[r²SCAN] Ba2LaCu2CoO7 (Pmmm, orthorhombic): atomic volume = 13.9 Å3/atom
[r²SCAN] Gd1.25La0.75Sn2O7 (Fd-3m), random alloy: atomic volume = 13.4 Å3/atom
[r2SCAN+rVV10] hexagonal Ge2Sb2Te5 (P-3m1): atomic volume = 30.2 Å3/atom
[r²SCAN] trirutile zinc tantalate: atomic volume = 11.5 Å3/atom [experiment: ZnTa2O6 (Pbcn): volume 11.32 Å³/atom (diffraction)]
[r2SCAN+rVV10] ordered AgGaTe1.5S0.5 (C2, monoclinic): atomic volume = 27.6 Å3/atom
[r2SCAN+rVV10] NiPSe4 (C2/m, monoclinic): atomic volume = 20.2 Å3/atom
[r²SCAN] In0.75Rh0.25N (P63mc, hexagonal), random alloy: atomic volume = 14.8 Å3/atom
[r²SCAN] La3FeO7 (Cmcm): atomic volume = 13.9 Å3/atom
[r²SCAN] In0.367Al0.633N (P63mc), random alloy: atomic volume = 12.1 Å3/atom
[r2SCAN+rVV10] C3H5AgOS2 (P21/c, monoclinic): atomic volume = 11.7 Å3/atom [experiment: volume 12.36 Å³/atom (100 K, diffraction)]
[r²SCAN] ordered CuIn0.5Al0.5Se2 (I-4, tetragonal): atomic volume = 23.1 Å3/atom
[r²SCAN] Ca0.875Sr0.125SnO3 (Pnma, orthorhombic), random alloy: atomic volume = 12.5 Å3/atom